r2SCAN+rVV10 predicts that CuInAlTe4 (space group P2221) has a calculated VBM–CBM gap of 0.25 eV. r2SCAN+rVV10 gives Ag5KTe2Se (space group P4_2/mnm) a total magnetic moment per atom of 0.00 μB/atom. r2SCAN meta-GGA gives the (001) surface of MnP-type PtGe (space group Pnma) a vacuum work function of 4.76 eV. r2SCAN+rVV10 gives ScNiSe (space group P2/m) a crystallographic density Dx of 5.67 g cm⁻³, a formation energy with respect to competing phases of 86 meV atom⁻¹, an E_coh of 5.15 eV/atom and a N(EF) of 0.60 per eV per atom. r2SCAN meta-GGA gives BaCoGaN2 (space group P21/c) an average volume per atom of 15.6 A^3/atom. r2SCAN+rVV10 gives Al2CoSe4 (space group P2_1/m) a crystallographic density Dx of 4.51 g cm⁻³, a formation energy with respect to competing phases of 10 meV atom⁻¹ and an E_coh of 4.11 eV/atom. r2SCAN+DMFT at 600 K with a fixed double counting gives TlPd2CoH (space group Pmmm) (double counting: fixed, bands: r2scan, kelvin: 600) a smaller of the magnetic-ion shares of the valence and conduction band edge states in DMFT, taken as 0 when no gap exists or a wide band sets it of 0.00 %. r2SCAN meta-GGA gives Rh5Ba2B4 (space group Fmmm) an average volume per atom of 15.1 A^3/atom. HSE06 with spin-orbit coupling predicts that bismuth(III) oxide (space group Fd-3m) has a calculated VBM–CBM gap of 3.51 eV. In the lab, Bi2O3 (phase not stated) shows a band gap of 2.8 eV (300 K, direct). r2SCAN meta-GGA gives Sn2TiO4 (space group P4_2/mbc) a calculated VBM–CBM gap of 1.23 eV. Experimentally, Sn2TiO4 (P42/mbc) has an optical gap of 1.5 eV (roughly, the onset of the photovoltage, at an unstated temperature, by surface photovoltage spectroscopy, on a powder). r2SCAN+rVV10 predicts that TmWO3(PO4) (space group P21/c) (remark: 4f levels left out) has a calculated VBM–CBM gap of 2.23 eV. r2SCAN+rVV10 predicts that zinc indium telluride (space group I-4) has a crystallographic density Dx of 5.72 g cm⁻³, a formation energy with respect to competing phases of -17 meV atom⁻¹ and an E_coh of 2.90 eV/atom. When ZnIn2Te4 (I-4) is measured, the density is 5.83 g/cm³ (defect chalcopyrite). r2SCAN meta-GGA gives CuCo2Ti8C8 (space group I4/mmm) a heat of formation of -0.76 eV/atom. r2SCAN+U+rVV10 predicts that Mn2VO9P2 (space group I4cm) has a heat of formation of -2.40 eV/atom. r2SCAN+U fit to orders, Monte Carlo gives CrNiAc2O6 (space group C2/m) a TC (energy-mapping method) of 129 K. r2SCAN+rVV10 predicts that RuBi2O5 (space group C2/c) has a heat of formation of -1.22 eV/atom. r2SCAN meta-GGA gives AlIrZrMg (space group F-43m) an average volume per atom of 16.5 A^3/atom. AFQMC on cohesion (with the RPA's size correction) predicts that BeLi2GeO4 (space group C222_1) has an AFQMC cohesive energy of 5.14 eV/atom and a proportion of the cohesion energy arising from correlation effects of 32 %. r2SCAN+rVV10 predicts that potassium permanganate (space group Pnma) has a heat of formation of -1.59 eV/atom. Experiment gives it a formation enthalpy of -813 kJ/mol (298 K). r2SCAN meta-GGA predicts that V2Ti2NiN3 (space group P2_1/m) has a crystallographic density Dx of 6.20 g cm⁻³, a formation energy with respect to competing phases of 59 meV atom⁻¹, an E_coh of 6.05 eV/atom and a N(EF) of 0.50 per eV per atom. r2SCAN meta-GGA predicts that Sr10Ba5Na2Si32 (space group P1) has a heat of formation of -0.37 eV/atom. r2SCAN+U gives V4HfO6 (space group C2/m) a total magnetic moment per atom of 0.00 μB/atom. HSE06 hybrid DFT predicts that Ba2V3(PF6)F18 (space group R3) (no spin) has an average volume per atom of 28.5 A^3/atom. r2SCAN meta-GGA predicts that niobium digermanide (space group Fddd) (no spin) has a heat of formation of -0.29 eV/atom. In experiments on NbGe2 (hexagonal, P6222), the formation enthalpy is -87.1 kJ/mol (298 K, derived from disproportionation temperature and thermodynamic data). revTPSS predicts that CoFe3NbSc (space group R3m) has a heat of formation of -0.18 eV/atom. r2SCAN meta-GGA gives a (001)-oriented surface of Mn2Li2Na2P2S (space group I4mm) a γ_surf of 0.33 J/m². r2SCAN meta-GGA predicts that Fe3Co2Rh3 (space group R-3m) has a max. atomic moment of 3.33 μB, a net magnetization of 1.87 T, a Fermi-level spin polarization magnitude of 70 % and an energy gain of the FM state over the most stable alternative spin configuration of 111 meV per magnetic atom. r2SCAN+rVV10 predicts that Ru2SO6 (space group P-1) has a crystallographic density Dx of 4.76 g cm⁻³, a formation energy with respect to competing phases of 68 meV atom⁻¹, an E_coh of 4.89 eV/atom and a N(EF) of 0.22 per eV per atom. r2SCAN meta-GGA gives MnCo3Ni4B4 (space group P-3m1) an energy lowering from the most stable collinear to a spiral spin structure of 0.0 meV per magnetic atom, a magnitude of the spin-spiral wave vector q of 0 ° per nm and a deviation from collinearity of the nearest mutually rotated spins in the spin spiral of 0.00 deg. r2SCAN meta-GGA predicts that ScFe2MnSm2Ba2O11 (space group P2_1) has a crystallographic density Dx of 6.47 g cm⁻³ and a formation energy with respect to competing phases of 46 meV atom⁻¹. PBEsol+DMFT at 600 K with a fixed double counting, paramagnetic gives MnMoZr (space group Imma) (double counting: fixed, kelvin: 600) a paramagnetic DMFT band gap of 0.0 eV, a m*/m_band (DMFT) of 2.00, a DMFT-calculated electronic heat capacity coefficient per f.u. of 19.1 mJ/(mol K²), a long-time local moment from DMFT of 1.20 μB and a DMFT instantaneous local magnetic moment of 2.42 μB. PBEsol+DMFT at 600 K with a fixed double counting, paramagnetic gives CrNbC2 (space group R-3m) (double counting: fixed, bands: pbesol, kelvin: 600) a paramagnetic DMFT band gap of 0.0 eV, a m*/m_band (DMFT) of 2.50, a DMFT-calculated electronic heat capacity coefficient per f.u. of 23.6 mJ/(mol K²), a largest persistent on-site moment along one axis in the paramagnetic DMFT solution of 1.10 μB and a maximum DMFT instantaneous local moment √⟨m_z²⟩ of 2.17 μB.